First-principles data

[SCAN, Reuss's bound, as under hydrostatic pressure] α-GeTe: compression modulus = 39 GPa [experiment: bulk modulus = 36.7 GPa (resonant ultrasound spectroscopy at room temperature)]
[revPBE] tetragonal LaAuSb₂ (space group P4/nmm): compression modulus = 62 GPa